{"formula": "gamma-titanium monohydride", "sg": "P4_2/mmc, tetragonal", "case": "+1.2% biaxial strain parallel to (001)", "xc": "r2SCAN", "frequency of the lowest Γ-point optical mode (negative values denote imaginary frequencies) [cm^-1]": 203.7}
{"formula": "tetragonal CoTiCa2O6", "sg": "P4/mmm, tetragonal", "xc": "PET-OMat-S (machine-learned potential)", "arithmetic mean of the Voigt and Reuss shear moduli [GPa]": 87.37, "Hill-averaged Young's modulus [GPa]": 220.2, "second-order elastic constant C11 [GPa]": 280.8, "second-order elastic constant C12 [GPa]": 90.38, "second-order elastic constant C13 [GPa]": 96.85, "second-order elastic constant C33 [GPa]": 247.8}
{"formula": "tetragonal Sc2BiLaO6", "sg": "I-42m, tetragonal", "xc": "MACE-MPA-0 (machine-learned potential)", "frequency of the lowest Γ-point optical mode (negative values denote imaginary frequencies) [cm^-1]": -184.8}
{"formula": "tetragonal MnBaO2S", "sg": "P4/mmm, tetragonal", "xc": "RPBE", "N(E) within ~0.2 eV of E_F [states/eV per atom]": 0.647, "spin polarization around the Fermi energy [%]": 32.73, "largest on-site spin moment [μB]": 3.238}
{"formula": "trigonal Cd5PbSe6", "sg": "P3m1, trigonal", "case": "+2.4% biaxial strain parallel to (0001)", "xc": "PBE", "mean biaxial stress (tension positive) [GPa]": 1.473}
{"formula": "rhombohedral ordered ZnS0.5Se0.5", "sg": "R3m, rhombohedral", "xc": "CHGNet 0.3.0+D3(BJ) (machine-learned potential)", "arithmetic mean of the Voigt and Reuss shear moduli [GPa]": 14.76, "Hill-averaged Young's modulus [GPa]": 41.85, "second-order elastic constant C11 [GPa]": 107.0, "second-order elastic constant C12 [GPa]": 69.23, "second-order elastic constant C13 [GPa]": 73.13, "second-order elastic constant C33 [GPa]": 121.4}
{"formula": "TaNbW2", "sg": "F-43m", "case": "at 12 GPa", "xc": "PBE", "volume [Å³ per atom]": 16.1}
{"formula": "rhombohedral PbSi5N8", "sg": "R-3m, rhombohedral", "case": "(0001) plane strained biaxially by +4.5%, remaining dimensions unchanged", "xc": "PBEsol", "remark": "without LO-TO splitting", "highest Γ-point phonon frequency [cm^-1]": 762}
{"formula": "Sn3ZrS8", "case": "2D sheet, in-plane ε_xx = ε_yy = +2.4%", "xc": "PBE", "EA [eV]": 6.11}
{"formula": "ZrCo2", "sg": "Fd-3m", "case": "+1.5% biaxial strain in the (001) plane", "xc": "r2SCAN", "volume [Å³ per atom]": 13.5, "experimental value": "unstrained ZrCo2 (Fd-3m): volume 13.89 Å³/atom (diffraction)"}
{"formula": "cubic titanium monoselenide", "sg": "Pm-3m, cubic", "xc": "PBEsol", "ΔH_f [eV/atom]": -0.96, "experimental value": "TiSe (phase not stated): formation enthalpy -222 kJ/mol, or -1.15 eV/atom (298.15 K, provisional value, uncertainty 42 kJ/mol, phase homogeneity range uncertain, calorimetry)"}
{"formula": "orthorhombic scandium niobate", "sg": "Cmmm, orthorhombic", "case": "+3% strain along [010], no Poisson relaxation", "xc": "PET-OMat-S (machine-learned potential)", "E_strain [meV/atom]": 8.291, "uniaxial stress (+ tensile, − compressive) [GPa]": 6.787}
{"formula": "Ge4NH4I", "case": "sheet", "xc": "HSE06@PBE", "calculated band-gap energy [eV]": 1.96}
{"formula": "hexagonal NiAgIr6", "sg": "P-6m2, hexagonal", "xc": "LDA (VWN)", "magnetization M [μB per atom]": 0.00}
{"formula": "rhombohedral ordered VGe0.5Sn0.5", "sg": "R3m, rhombohedral", "xc": "PBE", "ΔH_f [eV/atom]": 0.45}
{"formula": "monoclinic Al2CdSe2Te2", "sg": "C2, monoclinic", "case": "-1.5% biaxial strain parallel to (001)", "xc": "PBEsol", "unit-cell edge length a [angstrom]": 8.178, "b [angstrom]": 10.99, "unit-cell parameter c [angstrom]": 5.937, "D_calc [g/cc]": 4.906, "avg. NN distance r_NN [angstrom]": 2.501, "smallest first-neighbour distance of aluminum [angstrom]": 2.407}
{"formula": "ZnCd3Te4", "sg": "P-43m", "xc": "PBE+D3", "hole effective mass m_h* harmonically averaged over directions [m₀]": 0.161}
{"formula": "cubic AlFeLa2O6", "sg": "Fm-3m, cubic", "case": "at 5 GPa", "xc": "r²SCAN+rVV10", "volume [Å³ per atom]": 11.1}
{"formula": "tetragonal ZrAl2SrO6", "sg": "I-42m, tetragonal", "xc": "PBEsol", "effective mass of electrons [m₀]": 1.26}
{"formula": "T1-phase sodium niobate", "case": "-4.5% biaxial strain parallel to (001)", "xc": "PBEsol", "unit-cell edge length a [angstrom]": 7.373, "b [angstrom]": 7.455, "unit-cell parameter c [angstrom]": 7.988, "D_calc [g/cc]": 4.959, "avg. NN distance r_NN [angstrom]": 2.029, "smallest first-neighbour distance of niobium [angstrom]": 1.932, "experimental value": "unstrained NaNbO3 (natroniobite): density 4.4 g/cm³ (natural mineral)"}
{"formula": "monoclinic MnLiSeTe", "sg": "Cm, monoclinic", "xc": "LDA", "magnetization M [μB per atom]": 0.00}
{"formula": "orthorhombic ordered Zr0.5Ti0.5Pb", "sg": "Pmma, orthorhombic", "case": "[100] axis strained uniaxially by +3%", "xc": "LDA", "N(E) within ~0.2 eV of E_F [states/eV per atom]": 0.563, "E_strain [meV/atom]": 4.322, "uniaxial stress (+ tensile, − compressive) [GPa]": 2.133}
{"formula": "hexagonal tungsten disulfide", "sg": "P6_3/mmc, hexagonal", "case": "-1% biaxial strain parallel to (0001)", "xc": "GW (G0W0 from LDA)", "calculated band-gap energy [eV]": 1.27, "experimental value": "unstrained WS2 (P63/mmc): band gap 1.4 eV (bulk, indirect)"}
{"formula": "TaNb3N4", "sg": "Cmmm", "xc": "PET-OMat-S (machine-learned potential)", "volume [Å³ per atom]": 11.0}
{"formula": "ZrSi2O6", "sg": "C222", "xc": "PBE", "volume [Å³ per atom]": 17.4}
{"formula": "cubic titanium orthosilicate", "sg": "F-43m, cubic", "xc": "r2SCAN", "remark": "doubtful", "hole effective mass m_h* harmonically averaged over directions [m₀]": 1.654}
{"formula": "rutile-type ZrO2", "sg": "P42/mnm", "case": "-0.5% biaxial strain in the (001) plane", "xc": "PBEsol", "out-of-plane strain ε_⊥ for the (001) orientation [%]": 0.334}
{"formula": "tetragonal Cr2PCl", "sg": "P-4m2, tetragonal", "xc": "SevenNet-0 (machine-learned potential)", "frequency of the lowest Γ-point optical mode (negative values denote imaginary frequencies) [cm^-1]": 45.27}
{"formula": "hexagonal Al6CuCo", "sg": "P-6m2, hexagonal", "xc": "LDA", "D_calc [g/cc]": 4.175, "avg. NN distance r_NN [angstrom]": 2.415, "unit-cell edge length a [angstrom]": 4.187, "unit-cell parameter c [angstrom]": 7.449, "mean bond length between the Co site and its 11 nearest neighbours [angstrom]": 2.581}
{"formula": "tetragonal Al5CuNbTi", "sg": "P4/mmm, tetragonal", "case": "-1% biaxial strain parallel to (001)", "xc": "PET-MAD-S 1.6 (machine-learned potential)", "volume [Å³ per atom]": 15.1}
{"formula": "rhombohedral Cd2Hg2BeTe5", "sg": "R3m, rhombohedral", "case": "fixed BeHg2Zn2Te5 cell", "xc": "PBEsol+D3(BJ)", "calculated band-gap energy [eV]": 0.65}
{"formula": "orthorhombic Sr2RbCsCl6", "sg": "Amm2, orthorhombic", "case": "-1% biaxial strain parallel to (001)", "xc": "r2SCAN", "volume [Å³ per atom]": 33.1}